Simulation summary

Al2Co3Fe (space group P4/mmm, no. 123) by r2SCAN+DMFT at 600 K with a fixed double counting, paramagnetic -> paramagnet's gap by DMFT 0.0 eV, largest instantaneous local moment along one axis by DMFT 2.75 μB, paramagnet's largest lasting local moment along one axis by DMFT 2.51 μB
GeV4Te4S4 (space group F-43m) by r2SCAN meta-GGA -> largest atomic moment 1.40 μB, magnetisation 0.00 T, lead of parallel spins over the best other order -41 meV per magnetic atom
AlTi2Si3 (space group Amm2, no. 38) by r2SCAN meta-GGA -> density 3.94 g/cm³, energy above competing phases 7 meV/atom, cohesive energy 5.05 eV/atom, states at Fermi level 0.33 per eV per atom
BiMnO5As (space group P-1, no. 2) by r2SCAN+U -> calculated least direct gap 2.73 eV
Au2LaSi2 (space group I4/mmm, no. 139) by r2SCAN meta-GGA -> net magnetic moment 0.0 μB per atom
strontium gallium tantalate (Sr2GaTaO6) (space group I4/m, no. 87) by HSE06 hybrid DFT -> calculated band gap 5.7 eV
sulvanite NbCu3Te4 (space group P-43m, no. 215) by HSE06 hybrid DFT -> calculated least direct gap 2.01 eV, calculated band gap with spin-orbit coupling 1.41 eV
matlockite-type barium hydride bromide by HSE06 hybrid DFT -> calculated band gap 4.2 eV
GaFe2Si (space group Fm-3m, no. 225) by r2SCAN meta-GGA -> bulk modulus 120 GPa
Co2GeP (space group P21/c, no. 14), (10-1) facet, no spin by r2SCAN meta-GGA -> surface energy 1.8 J/m²
Zr3Te2 (space group I4/mmm, no. 139) by r2SCAN+rVV10 -> calculated band gap 0.0 eV
CaLiSb (space group Pnma, no. 62) by r2SCAN meta-GGA -> net magnetic moment 0.0 μB per atom
Mo2Ba3O8 (space group C2/c, no. 15) by r2SCAN meta-GGA -> bulk modulus 61 GPa
GaIn3Sb4 (space group I-42m, no. 121) by r2SCAN+rVV10 -> bulk modulus 48 GPa
defect chalcopyrite zinc indium selenide by the RPA on formation and cohesion (on r2SCAN's orbitals) -> formation energy by the RPA -0.75 eV per atom, cohesive energy by the RPA 2.97 eV per atom
HfScSi2 (space group P21/m, no. 11) by r2SCAN meta-GGA -> density 6.68 g/cm³, energy above competing phases 19 meV/atom, cohesive energy 5.78 eV/atom, states at Fermi level 0.44 per eV per atom
TaBO4 (space group I41/amd) by r2SCAN meta-GGA -> shear modulus 171 GPa, Young's modulus 432 GPa
Al2SiTe (space group I-42d, no. 122) by AFQMC on cohesion (against r2SCAN) -> correction by AFQMC to the cohesive energy 0.06 eV per atom
B2 iron rhodium by the RPA on formation and cohesion (on r2SCAN's orbitals) -> cohesive energy by the RPA 5.17 eV per atom, formation energy by the RPA -0.24 eV per atom
AgGa3As2Se2 (space group P-4m2) by r2SCAN meta-GGA -> shear modulus 28 GPa, Young's modulus 74 GPa
CuMg2InSe4 (space group Cm) by r2SCAN+rVV10 -> net magnetic moment 0.0 μB per atom
NaSbSe2 (space group R-3m) by diffusion Monte Carlo on cohesion (with LDA's fixed nodes) -> cohesive energy by diffusion Monte Carlo 2.90 eV per atom
Rb2SiP2 (space group Ibam, no. 72) by HSE06, on LAK's cells -> HSE06 gap's slope with the logarithm of the volume -0.81 eV, HSE06 gap's slope with pressure 31.7 meV per GPa
beta-magnesium molybdate by r2SCAN meta-GGA -> volume 13 Å³ per atom [lab value: volume = 13.23 Å³/atom (293 K, diffraction)]
TaKOCl4 (space group C2, no. 5) by r2SCAN meta-GGA -> density 3.61 g/cm³, energy above competing phases 1 meV/atom, cohesive energy 4.53 eV/atom
wolframite-type scandium tantalate (space group P2/c, no. 13) by r2SCAN meta-GGA -> shear modulus 79 GPa, Young's modulus 209 GPa
MgSnN2 (space group Pmc21) by r2SCAN meta-GGA -> density 5.12 g/cm³, energy above competing phases 5 meV/atom, cohesive energy 4.13 eV/atom
magnesium chromite (MgCr2O4) (space group Fd-3m, no. 227) by HSE06 hybrid DFT -> formation energy -2.6 eV per atom [lab value: formation enthalpy = -1784 kJ/mol (298.15 K, assessed experimental thermochemistry)]
Zr3CrS6 (space group R-3, no. 148) by PBEsol+DMFT at 600 K with a fixed double counting, paramagnetic -> paramagnet's gap by DMFT 0.0 eV, largest instantaneous local moment along one axis by DMFT 4.32 μB, paramagnet's largest lasting local moment along one axis by DMFT 4.21 μB
CdSnSb2 (space group I-42d), (101) surface by r2SCAN meta-GGA -> surface energy 0.5 J/m²
CoY4Te (space group R3m, no. 160) by r2SCAN meta-GGA -> net magnetic moment 0.0 μB per atom
Mn4Li2N3 (space group P21/c, no. 14) by r2SCAN meta-GGA -> shear modulus 69 GPa, Young's modulus 168 GPa